Simulation summary

compound, space group, case, method, remark, result, measured
In2Ga3As2Sb3, Imm2, "(100) surface, 8.6 Å film", HSE06 hybrid DFT, -, calculated smallest direct gap 1.000 eV, -
SrIrIn2Ga2, "Pmma, #51", "(001) surface, film thickness 21.8 Å", BEEF-vdW, doubtful: it includes the strain energy of another functional's geometry, surface energy 0.75 J/m2, -
Y2PdAg, "Fm-3m, #225", -, HSE12, -, density of states within about 0.4 eV of the Fermi level 0.526 states/eV per atom, -
V2MoO6, "P42/mnm, #136", "(101) surface, film thickness 8.1 Å", r2SCAN meta-GGA, doubtful: it includes the strain energy of another functional's geometry, surface energy 1.09 J/m2, -
SrPtAuIn, "R3m, #160", "neutral vacancy on the platinum sublattice, 32-atom host supercell, chemical potentials taken from the elemental phases", r2SCAN meta-GGA, -, formation energy 1.02 eV, -
EuIr2Si2, "I4/mmm, #139", "(100) surface, film thickness 6.1 Å", r2SCAN meta-GGA, -, magnetic moment 1.33 μB/atom, -
YFeCo3B, P6/mmm, "C substituting for B, 1 in 6", r2SCAN meta-GGA, -, substitution energy 0.89 eV, -
Fe2Pd8Sb, "C2/m, #12", "(100) surface, film thickness 6.7 Å", HSE03, doubtful: it includes the strain energy of another functional's geometry, surface energy 1.62 J/m2, -
PtAg2Cu3, "Pmmm, #47", "cadmium incorporated on the silver sublattice, substituted fraction x = 1/12", DFT (PBEsol), -, density of states within about 0.4 eV of the Fermi level 0.338 states/eV per atom, -
CuMnBr6, "C2/m, #12", "silver incorporated on the copper sublattice, substituted fraction x = 1/4", rVV10, "doubtful: the cells may differ in a second way, such as a distortion that only some of them made, so their differences needn't come from the stated change", density of states within about 0.4 eV of the Fermi level 0.624 states/eV per atom; spin polarisation near the Fermi level 11.30 %, -
Nb5Mo3, P4/mmm, "(110) surface, 11.3 Å film", SevenNet-0 (machine-learned potential), -, surface energy 2.45 J/m2, -
Pd2Ag5, "C2/c, #15", "(001) surface, film thickness 3.7 Å", DFT (PBEsol), -, surface energy 1.48 J/m2, -
Pb2Sn4S3Se3, "P-3m1, #164", "(10-10) surface, film thickness 7.2 Å", BEEF-vdW, -, ionization potential 5.05 eV, -
Rb4PtAs2, R-3m, "(11-20) surface, 5.8 Å film", MS-B86bl, doubtful: it includes the strain energy of another functional's geometry, surface energy 0.16 J/m2, -
Rh2CoSb, I4/mmm, "(100) surface, 7.9 Å film", HSE06 hybrid DFT, -, work function 4.49 eV, -
AuNiBi, F-43m, -, r2SCAN meta-GGA, -, density of states within about 0.4 eV of the Fermi level 0.486 states/eV per atom, -
Mg3SSe2, "Immm, #71", "(001) surface, film thickness 11.4 Å", BEEF-vdW, -, ionization potential 5.28 eV, -
Cu2AlGaTe4, C2, -, DFT (PBEsol), -, hole mass (harmonic mean over directions) 0.188 m_e; energy of mixing from CuGaTe2 and CuAlTe2 in the I-42d structure 0.708 meV/atom, -
ZnWN2, "P63mc, #186", "silicon incorporated on the nitrogen sublattice (6-fold site), doped with 25% silicon", r2SCAN meta-GGA, -, lattice constant a 2.914 Å; lattice constant c 12.85 Å; mean distance from the doped site to its 6 nearest neighbours 2.601 Å; change in volume per atom 11.26 %, -
Ti3Ir2NiIn2Al, Amm2, -, HSE06 hybrid DFT, -, calculated band gap 0.00 eV, -
TaNb3W4, "I4mm, #107", -, MS0, -, density of states within about 0.4 eV of the Fermi level 0.638 states/eV per atom; energy of mixing from NbW and TaW in the P4/nmm structure -1.052 meV/atom, -
Ta2FeB2, P4/mbm, "neutral Ta-on-Fe antisite, 30-atom cell", HSE06 hybrid DFT, -, density of states within about 0.4 eV of the Fermi level 0.210 states/eV per atom; spin polarisation near the Fermi level -0.87 %; net spin moment of the cell 11.69 μB; largest spin moment on one atom 2.710 μB, -
Nb5Pd2, "I4/mmm, #139", "neutral palladium antisite on the niobium site (next to 9 Nb and 5 Pd), 35-atom cell, Nb-rich growth conditions", PET-MAD-S 1.6 (machine-learned potential), -, formation energy 0.77 eV, -
NiAgCu6, "Pm, #6", "neutral boron interstitial defect, 32-site supercell", r2SCAN meta-GGA, -, largest shift of a host atom 0.350 Å, -
Pb3CdSnTe5, "Cm, #8", -, PET-OMat-S (machine-learned potential), without LO-TO splitting, highest zone-center phonon 129 cm-1, -
Ca2In4O7N, "Cm, #8", closely spaced dopants, HSE06 hybrid DFT, doubtful: it includes the strain energy of another functional's geometry, interaction energy of the pair (negative for attraction) -1.326 eV, -
FeIrGa, P-62m, "(10-10) surface, 10.3 Å film", optPBE-vdW, -, density of states within about 0.2 eV of the Fermi level 0.884 states/eV per atom; spin polarisation near the Fermi level -28.37 %; largest spin moment on one atom 2.725 μB, -
ZrHfO4, I41/a, -, r2SCAN meta-GGA, -, bulk modulus 197 GPa, -
InGa7P5As3, "Cm, #8", "neutral vacancy on the arsenic sublattice (site 1 of 3), 32-atom host supercell, chemical potentials taken from the elemental phases", DFT (PBEsol), -, formation energy 2.99 eV, -
chalcopyrite CuBS2, -, "carbon incorporated on the boron sublattice, substituted fraction x = 1/10", DFT (PBEsol), -, net spin moment of the cell 1 μB; largest spin moment on one atom 0.189 μB, -
InGa2AlSe6, "C2/c, #15", -, MACE-MPA-0+D3(BJ) (machine-learned potential), -, formation energy -0.60 eV/atom, -
YTaO4 (yttrium tantalate), "Pmn21, #31", -, DFT (PBEsol), -, volume 12.5 Å³/atom, YTaO4 (P2/c): volume = 12.21 Å³/atom (diffraction)